Calculated properties

1. A7 P, -1% uniaxial strain parallel to [1-100]: DFT-r2SCAN computed energy band gap 0.00 eV [observed: unstrained P (orthorhombic black phosphorus (A17), Cmce): band gap 0.35 eV]
2. V2WMn2 (R-3m): DFT (LDA) computed energy band gap 0.00 eV
3. Mg7S5Se2 (R-3m): DFT-r2SCAN computed energy band gap 2.63 eV
4. CdZn3Se2Te2 (R3m): DFT-r2SCAN computed energy band gap 1.05 eV
5. Sr3CaMg4O8 (Pm): DFT-HSE06 computed energy band gap 4.70 eV
6. NaLi2AcBi2 (P-3m1), fixed NaLi2AcSb2 cell: B1WC computed energy band gap 0.79 eV
7. AgGe2As3 (Imm2): DFT-HSE06 computed energy band gap 0.00 eV
8. W2RuPt (P4/mmm): SCAN computed energy band gap 0.00 eV
9. BaSrScTiO6 (F-43m): DFT-PBEsol computed energy band gap 0.00 eV
10. Sc4Ag2CuAl (R-3m): DFT-HSE06 computed energy band gap 0.00 eV
11. ZnS (P3m1): optB88-vdW computed energy band gap 1.96 eV [observed: ZnS (cubic, F-43m): band gap 3.68 eV (298 K)]
12. rhombohedral KNbO3: GW (G0W0 from LDA) computed energy band gap 3.59 eV
13. RaPbCl6 (R-3): DFT-HSE06 computed energy band gap 2.63 eV
14. Au7Pt (I4/mmm): DFT-HSE06 computed energy band gap 0.00 eV
15. MgPt2Al (P4/mmm), uniaxial [001] strain of +1%, laterally clamped: DFT-PBEsol computed energy band gap 0.00 eV
16. Nb8Ta (I4/mmm), on the lattice of V8Ta: DFT-r2SCAN computed energy band gap 0.00 eV
17. Au4B (R-3m): DFT-HSE06 computed energy band gap 0.00 eV
18. ZnGaAsS (R3m), under biaxial strain of +0.8% in the (0001) plane: r2SCANh computed energy band gap 1.91 eV
19. BaTiS4 (C2/c): DFT-HSE06 computed energy band gap 2.34 eV
20. MgTiGa2 (P4/mmm): PBEsol+DMFT computed energy band gap 0.00 eV
21. Ru3OsTe4Se4 (C2/m), -0.75% uniaxial strain along [100]: HSE12s computed energy band gap 0.63 eV
22. FeTaNbO6 (Cm), ferromagnetic alignment: DFT-HSE06 computed energy band gap 2.81 eV
23. NpAsSe (P4/nmm): DFT-r2SCAN computed energy band gap 0.00 eV
24. Ga4Al4Se7S (P3m1), +1.5% biaxial strain in the (0001) plane: HSE06+D3 computed energy band gap 1.68 eV
25. MgCd3S3Se (Pmm2): SCAN+rVV10 computed energy band gap 0.43 eV
26. C6H4F4Br2P2 (P-1): rVV10 computed energy band gap 2.54 eV
27. Ta2VWC3 (Cm): DFT-PBEsol computed energy band gap 0.00 eV
28. CaPdAgSi2 (I-4m2): WC computed energy band gap 0.00 eV
29. Cs3Rb2CuSbP (R3m): LC-ωPBE computed energy band gap 5.97 eV
30. BaAgPb6 (P4/mmm): DFT-HSE06 computed energy band gap 0.00 eV
31. Sc4Po3Te (Pm-3m): DFT-PBEsol computed energy band gap 0.00 eV
32. NaCuS (Cmcm): DFT-r2SCAN computed energy band gap 0.78 eV